We ran DFT (PBEsol) on NaLiO4 (P2/m) and found that its calculated energy gap is 0.0 eV.

We ran HSE06@PBE on AgAsF4 (Cmmm) and found that its calculated direct band gap is 3.912 eV.

We ran PBE+U on Sr3CaCr4O12 (Pm) and found that its maximum spin magnetic moment on a single atom is 2.060 Bohr magnetons.

We ran DFT (PBEsol) on Pb2Hg3SeTe4 (Imm2) and found that its atomic volume is 35 Å3/atom.

We ran rev-vdW-DF2 on ScBN2 (P3m1) and found that its calculated direct band gap is 2.060 eV.

We ran r2SCAN meta-GGA on RbYOSe (Pmm2) (in the RbYOS lattice) and found that its calculated energy gap is 1.3 eV.

We ran DFT (PBE) on W4MoN5 (Cm) and found that its atomic volume is 10 Å3/atom.

When Sn2S3Se (Pmc21) (under uniaxial strain of +2% in the [010] direction, other dimensions fixed) is calculated with HSE06@PBE, the calculated direct band gap is 1.599 eV.

We ran revPBE+D3(BJ)-ATM on scandium orthoarsenate (ScAsO4) (I-4) and found that its bulk modulus is 10 GPa.

When ScRuGe2 (Fm-3m) is calculated with SevenNet-0 (machine-learned potential), the wavenumber of the lowest-lying optical phonon at the Brillouin zone centre (negative if imaginary) is -79.11 cm-1.

When cubic perovskite CaMoO3 (at 6 gigapascals) is calculated with PET-OMAD-S (machine-learned potential), the atomic volume is 12 Å3/atom. In experiments on CaMoO3 (Pnma) at ambient pressure, the volume is 11.84 Å³/atom (diffraction).

When a sheet of NbSe2 is calculated with DFT (PBE), the DOS within ~0.2 eV of EF is 0.905 states/eV per atom and the average in-plane Young's modulus of the sheet is 77.53 N/m.